DFT results

At the PET-MAD-S 1.6 (machine-learned potential) level, ordered PdSi₀.₅Ge₀.₅ (Pmc2₁) shows a volume of 15.5 Å³ per atom.
At the DFT (PBEsol) level, ordered PtNiGe₀.₅Si₀.₅ (P3m1) shows a volume of 13.7 Å³ per atom.
According to DFT (PBEsol), cubic sodium tetraselenoantimonate (I4̄3m) has a volume of 25.4 Å³ per atom. When it is measured, the volume is 26.38 Å³/atom (diffraction).
According to DFT (PBEsol), YSc₂InAlN₅ (Imm2) has a volume of 11.6 Å³ per atom.
According to WC, zinc-blende InP (F-43m) has a volume of 25.9 Å³ per atom. In the lab, it shows a volume of 25.03 Å³/atom (diffraction).
According to r2SCAN+D3(BJ), NaScZn4N4 (P2/m) has a volume of 11.2 Å³ per atom.
At the EAM (force field) level, Fe3Co5 (Amm2) shows a volume of 11.2 Å³ per atom.
According to PBE+D3(BJ), In2SeS (P63mc) has a volume of 27.9 Å³ per atom.